First-principles data

crystal & space group & system & lab value & method & result \\
\hline
orthorhombic silicon disulfide & - & - & - & HSE06+D3 & calculated smallest direct gap 4.507 eV \\
B2Se3 (boron selenide) & Cmc21 & - & - & r2SCAN & calculated smallest direct gap 2.162 eV \\
ordered PbS0.25Se0.5Te0.25 & R3m & biaxial ε∥ = -1.5%, (11-20) plane & - & r²SCANh & calculated smallest direct gap 1.028 eV; total energy per atom referenced to zero strain 4.166 meV/atom; mean in-plane stress σ∥ (positive = tensile) -1.528 GPa \\
3R-molybdenum disulfide & R3m & uniaxially strained by -2% along [1-100] & - & LDA+SOC & calculated smallest direct gap 1.859 eV \\
CuSc3As2Te2 & P-4m2 & - & - & HSE06 & calculated smallest direct gap 1.662 eV \\
ordered In0.25Al0.75As0.25Sb0.75 & R3m & lattice fixed to that of GaAl3AsSb3 & - & evGW@r²SCAN & calculated smallest direct gap 0.811 eV \\
MgHg2Zn3Te6 & P3m1 & uniaxially strained by -1.2% along [0001] & - & vdW-DF3-opt1 & calculated smallest direct gap 0.256 eV \\
LiInSe2 (lithium indium diselenide) & I-42d & lattice fixed to that of LiGaSe2 & unstrained LiInSe2 (orthorhombic, Pna21): band gap 2.86 eV (direct) & HSE06 & calculated smallest direct gap 2.760 eV \\
ordered Cd0.25Zn0.75Se & R3m & - & Cd0.25Zn0.75Se (alloy, F-43m): band gap 2.46 eV (film, 15 K, photoluminescence) & GW (G₀W₀@r²SCAN) & calculated smallest direct gap 2.001 eV \\
InAl3Ga3P4Sb3 & Cm & biaxial ε∥ = -3%, (001) plane & - & HSE06 & calculated smallest direct gap 0.846 eV; total energy per atom referenced to zero strain 18.54 meV/atom; mean in-plane stress σ∥ (positive = tensile) -4.158 GPa \\
ZnMoN2 & P63/mmc & biaxial ε∥ = -0.5%, (0001) plane & - & HSE12 & calculated smallest direct gap 2.662 eV \\
ordered Sn0.25Si0.25Ge0.5 & P-4m2 & at 1 GPa & - & HSE06 & calculated smallest direct gap 0.806 eV \\
Sc2S2Se & Immm & - & - & mTASK & calculated smallest direct gap 2.733 eV \\
Ga2S2Te & Cc & uniaxially strained by +1.5% along [100] & - & evGW0@PBEsol & calculated smallest direct gap 2.975 eV \\
Mg2AgAlSe4 & I-42m & biaxial ε∥ = +1.6%, (001) plane & - & HSE06 & calculated smallest direct gap 2.858 eV; total energy per atom referenced to zero strain 1.952 meV/atom; mean in-plane stress σ∥ (positive = tensile) 0.763 GPa \\
Si3Ge2Sn & I-4m2 & - & - & HSE12s & calculated smallest direct gap 0.729 eV \\